Computed values

With r2SCAN meta-GGA, we obtain for the CoNi2Sr (11-20) surface in R-3m (4.0 Å thick layer) a net magnetic moment of 0.80 μB/atom.
With HSEsol+SOC, we obtain for the ordered Mg0.4Zn0.6Se0.8Te0.2 (11-20) surface in R3m (4.1 Å thick layer) an ionization energy of 6.45 eV.
Calculations on Cu5La in F-43m with HSE06 hybrid DFT yield a density of states within about 0.4 eV of the Fermi level of 0.370 states/eV per atom.
With PET-OMAD-S (machine-learned potential), we obtain for AgCuGa2Pt4 in Cmmm a volume of 14.4 Å³/atom.
Calculations on orthorhombic calcium ferrate(IV) with DFT (PBEsol) yield a density of states within about 0.4 eV of the Fermi level of 0.355 states/eV per atom, a spin polarisation near the Fermi level of -30.46 % and a largest spin moment on one atom of 2.551 μB. Measurements on it find an ordered moment of 3.5 μB (for Fe, the larger of two Fe moments, in a spiral model, at 15 K, by neutron diffraction, on a powder).
With DFT (PBEsol), we obtain for a Se dopant on a Sb site (next to 1 Al and 3 In) in AlAs4In5Sb2 in P1 (site fraction 1/4) (remark: doubtful) a substitution energy of -0.49 eV.
Calculations on an Au dopant on a Be site (site 1 of 2) in Be2MgTe3 in Cc (site fraction 1/12) with PBEsol+D3(BJ) (remark: doubtful: it includes the strain energy of another functional's geometry) yield a substitution energy of 1.50 eV.
With PET-OMat-S (machine-learned potential), we obtain for BiInNi3 in P-6m2 a shear modulus (Hill average) of 37.29 GPa, a Young's modulus (Hill average) of 100.6 GPa, an elastic constant C11 of 166.8 GPa, an elastic constant C12 of 120.1 GPa, an elastic constant C13 of 54.32 GPa and an elastic constant C33 of 212.6 GPa.